PBEsol run on Ti2GaN (R3m, #160) finished: wavenumber of the lowest-lying optical phonon at the Brillouin zone centre (negative if imaginary) = 121.6 cm⁻¹, ρph(300 K) in the ab plane = 18.08 uOhm cm, ρc (phonon-limited, 300 K) = 41.04 uOhm cm, λe-ph = 0.277, mean free path of electrons at 300 K = 6.960 nm
r2SCAN run on β-molybdenum digermanide (I4/mmm, #139) (remark: without LO-TO splitting) finished: top zone-centre optical mode = 265 cm⁻¹
mBEEF run on Na2SnGeCl6 (R3, #146) finished: hole effective mass (harmonic mean over directions) = 2.939 m_0, formation energy referenced to the R3c phases of NaGeCl3 and NaSnCl3 = 2.200 meV per atom
HSE12s run on ZrIrRhIn (I-4m2, #119) finished: calculated Eg = 0.0 eV
BEEF-vdW run on luzonite (Cu3AsS4) finished: electronic density of states near the Fermi level (within about 0.2 eV) = 0.110 states/eV per atom
r2SCAN run on Cs2SrF4 (I4/mmm, #139) finished: E_f = -3.4 eV/atom
PET-OMat-S (machine-learned potential) run on TiRh3 (Pm-3m) finished: wavenumber of the lowest-lying optical phonon at the Brillouin zone centre (negative if imaginary) = 161.8 cm⁻¹
PET-OMat-S (machine-learned potential) run on HfTiPdCu (P4mm, #99) finished: E_f = -0.4 eV/atom
PBEsol run on CaLuZn (I4mm, #107), on the lattice of CaLaZn finished: ρph(300 K) in the ab plane = 42.83 uOhm cm, ρc (phonon-limited, 300 K) = 37.24 uOhm cm, λe-ph = 0.329, mean free path of electrons at 300 K = 4.648 nm
MACE-MPA-0 (machine-learned potential) run on SrAg5 (F-43m, #216) finished: cell volume per atom = 22 Å³/atom; vs lab value: SrAg5 (P6/mmm): volume 21.29 Å³/atom (diffraction)
HSE06 run on Li2CdSiSeS2Te (P1) finished: calculated Eg = 2.6 eV
PET-OMat-S (machine-learned potential) run on CuPbBi (F-43m, #216) finished: Voigt–Reuss–Hill shear modulus = 10.85 GPa, E_Hill = 30.49 GPa, C11 = 93.63 GPa, C12 = 33.41 GPa, C44 = 4.57 GPa, VRH Poisson's ratio = 0.405
HSE06 run on Eu2Co4AsP3 (Amm2, #38) (remark: doubtful) finished: electronic density of states near the Fermi level (within about 0.2 eV) = 0.294 states/eV per atom
r2SCAN run on beta-BaHfP2O8, +0.75% biaxial strain in the (0001) plane finished: one-third of the trace of the high-frequency dielectric tensor = 2.851, long-wavelength index of refraction (isotropic average) = 1.688, linear birefringence (e-ray index minus o-ray index) = -0.007
DD-PBE0 run on Ag2CdHfSe2Te2 (Fmm2, #42) finished: calculated Eg = 1.4 eV
r2SCAN run on Zr2Ta2SiGe (Imma, #74) (remark: without LO-TO splitting) finished: top zone-centre optical mode = 346 cm⁻¹
HSEsol run on TaNi5Al4 (P4/mmm) finished: wavenumber of the lowest-lying optical phonon at the Brillouin zone centre (negative if imaginary) = 80.30 cm⁻¹
r2SCAN run on wurtzite beryllium telluride (P63mc, #186), +1.5% biaxial strain in the (11-20) plane finished: E_strain = 4.298 meV per atom, average in-plane normal stress (+ tensile, − compressive) = 2.002 GPa
PBEsol run on BaCaAuAg (Amm2) finished: VRH Poisson's ratio = 0.310, polycrystalline P-wave velocity = 2.863 km/s, polycrystalline shear wave velocity = 1.501 km/s, elastic-constant Debye temperature TD = 162.4 K
HSE06 run on SrAuSi (P-6m2) finished: wavenumber of the lowest-lying optical phonon at the Brillouin zone centre (negative if imaginary) = 99.24 cm⁻¹
GAM run on PdSi2 (Fm-3m) finished: E_f = -0.1 eV/atom
HSE06 run on PdTl2Br6 (Fm-3m, #225) finished: average electron effective mass = 0.45 m_0
r2SCAN run on AlLaSn (P63/mmc, #194) (remark: doubtful) finished: electronic density of states near the Fermi level (within about 0.2 eV) = 0.236 states/eV per atom
PBEsol run on Rb2CdGeS4 (I-4, #82) finished: hole effective mass (harmonic mean over directions) = 1.010 m_0, Voigt–Reuss–Hill shear modulus = 7.63 GPa, E_Hill = 20.94 GPa, C11 = 61.78 GPa, C12 = 23.88 GPa
optB88-vdW run on Al3Rh2 (P-3m1) finished: cell volume per atom = 16 Å³/atom
HSE06 run on w-indium mononitride, -4.5% biaxial strain in the (10-10) plane, other dimensions held finished: calculated Eg (direct) = 0.985 eV; vs lab value: unstrained InN (wurtzite, P63mc): band gap 0.7 eV (298 K, approximate)
LDA run on ZnTe (zinc telluride) (P6422, #181), +1.2% biaxial strain in the (11-20) plane (remark: without LO-TO splitting) finished: top zone-centre optical mode = 201 cm⁻¹; vs lab value: unstrained ZnTe (F-43m): highest zone-centre phonon 176.8 cm⁻¹ (inelastic neutron scattering at room temperature)
AM05 run on NbCoGe (P4/nmm) finished: calculated Eg = 0.0 eV
HSE06 run on CsAg2Br3 (Immm, #71), on the lattice of CsAg2Cl3 finished: calculated Eg (direct) = 3.393 eV
PET-OMAD-S (machine-learned potential) run on In5GaS8 (I-4, #82), +2% uniaxial strain along [110], other dimensions held finished: E_strain = 2.298 meV per atom, axial stress under uniaxial loading (tensile positive) = 1.601 GPa
HSE06 run on CsIBr2 (R-3m) (remark: without LO-TO splitting) finished: top zone-centre optical mode = 167 cm⁻¹
PBEsol run on ZrPd2Sn (Fm-3m) finished: wavenumber of the lowest-lying optical phonon at the Brillouin zone centre (negative if imaginary) = 85.34 cm⁻¹